DFT results

Ir₂Mo₅Nb (space group P4̄m2)
functional: MACE-MPA-0 (machine-learned potential)
remark: without LO-TO splitting
top optical phonon: 213 cm⁻¹

GeO₈Zr₃ (space group P4̄3m)
functional: rigid-ion Morse (force field)
remark: without LO-TO splitting
top optical phonon: 901 cm⁻¹

AlBiSe (space group P2₁/m), ε_[010] = +2.4%, uniaxial
functional: LDA
remark: without LO-TO splitting
top optical phonon: 382 cm⁻¹

As₂Ba₄BrH (space group R3̄m), (0001)-plane biaxial strain: -1.5%
functional: r²SCAN+D4
remark: without LO-TO splitting
top optical phonon: 667 cm⁻¹

BCNi₄Sc₂Si₂ (space group Amm2)
functional: PBEsol
remark: without LO-TO splitting
top optical phonon: 600 cm⁻¹

AlHNaSb (space group P6₃mc)
functional: r²SCAN
remark: without LO-TO splitting
top optical phonon: 1680 cm⁻¹

hexagonal CdTe
functional: HSE06
remark: without LO-TO splitting
top optical phonon: 142 cm⁻¹
experiment: CdTe (F-43m): highest zone-centre phonon = 141 cm⁻¹ (Raman scattering)

CuBiS2 (space group Pnma), at 4.5 GPa
functional: PBEsol
remark: without LO-TO splitting
top optical phonon: 359 cm⁻¹